TmNiBi (F-43m)
functional: DFT-r2SCAN
remark: 4f levels left out
dE_g/dP: 3.2 meV/GPa
calculated hydrostatic deformation potential of the gap (dE_g/dlnV): -0.29 eV
calculated change in the smallest direct energy gap per unit volumetric strain: -8.62 eV
modulus of hydrostatic compression: 92.9 GPa

monoclinic Ba2GeS5 (No. 8)
functional: r²SCAN+rVV10
dE_g/dP: -82.8 meV/GPa
calculated hydrostatic deformation potential of the gap (dE_g/dlnV): 2.96 eV
calculated change in the smallest direct energy gap per unit volumetric strain: 2.53 eV
modulus of hydrostatic compression: 35.7 GPa

garnet-type Ca3In2Si3O12
functional: DFT-r2SCAN
dE_g/dP: 50.0 meV/GPa
calculated hydrostatic deformation potential of the gap (dE_g/dlnV): -7.15 eV
calculated change in the smallest direct energy gap per unit volumetric strain: -7.36 eV
modulus of hydrostatic compression: 143 GPa

BaAu2Se2 (I41/amd)
functional: r²SCAN+rVV10
dE_g/dP: -64.7 meV/GPa
calculated hydrostatic deformation potential of the gap (dE_g/dlnV): 2.24 eV
calculated change in the smallest direct energy gap per unit volumetric strain: 2.24 eV
modulus of hydrostatic compression: 34.6 GPa

orthorhombic Ga5P3Se3 (No. 25)
functional: DFT-r2SCAN
dE_g/dP: 28.7 meV/GPa
calculated hydrostatic deformation potential of the gap (dE_g/dlnV): -1.71 eV
modulus of hydrostatic compression: 59.5 GPa

monoclinic Ca2SiO4 (No. 14)
functional: DFT-r2SCAN
dE_g/dP: 55.2 meV/GPa
calculated hydrostatic deformation potential of the gap (dE_g/dlnV): -5.29 eV
calculated change in the smallest direct energy gap per unit volumetric strain: -5.28 eV
modulus of hydrostatic compression: 95.8 GPa
observed: bulk modulus = 103 GPa (powder)

tetragonal AgIn2SbTe2 (No. 119)
functional: r²SCAN+rVV10
dE_g/dP: 65.1 meV/GPa
calculated hydrostatic deformation potential of the gap (dE_g/dlnV): -2.91 eV
calculated change in the smallest direct energy gap per unit volumetric strain: -2.91 eV
modulus of hydrostatic compression: 44.7 GPa

AlMoF6 (Fm-3m)
functional: r²SCAN+U
dE_g/dP: 34.3 meV/GPa
calculated hydrostatic deformation potential of the gap (dE_g/dlnV): -4.04 eV
calculated change in the smallest direct energy gap per unit volumetric strain: -4.04 eV
d ln M/d ln V: 0.04
modulus of hydrostatic compression: 118 GPa

Nb2Ru3Sn2 (R3m)
functional: DFT-r2SCAN
dE_g/dP: -3.1 meV/GPa
calculated hydrostatic deformation potential of the gap (dE_g/dlnV): 0.63 eV
calculated change in the smallest direct energy gap per unit volumetric strain: 0.74 eV
modulus of hydrostatic compression: 204 GPa

monoclinic C7H5Cl2O2Re (No. 11)
functional: r²SCAN+rVV10
dE_g/dP: -57.4 meV/GPa
calculated hydrostatic deformation potential of the gap (dE_g/dlnV): 0.71 eV
calculated change in the smallest direct energy gap per unit volumetric strain: 0.33 eV
modulus of hydrostatic compression: 12.4 GPa

ZnPt(NH3)4(C2O4)2·4H2O (Immm)
functional: r²SCAN+rVV10
dE_g/dP: -150 meV/GPa
calculated hydrostatic deformation potential of the gap (dE_g/dlnV): 4.85 eV
calculated change in the smallest direct energy gap per unit volumetric strain: 4.84 eV
modulus of hydrostatic compression: 32.3 GPa

triclinic CsC4O3N2H4I (No. 2)
functional: DFT-r2SCAN
dE_g/dP: 46.0 meV/GPa
calculated hydrostatic deformation potential of the gap (dE_g/dlnV): -0.51 eV
calculated change in the smallest direct energy gap per unit volumetric strain: -0.32 eV
modulus of hydrostatic compression: 11.0 GPa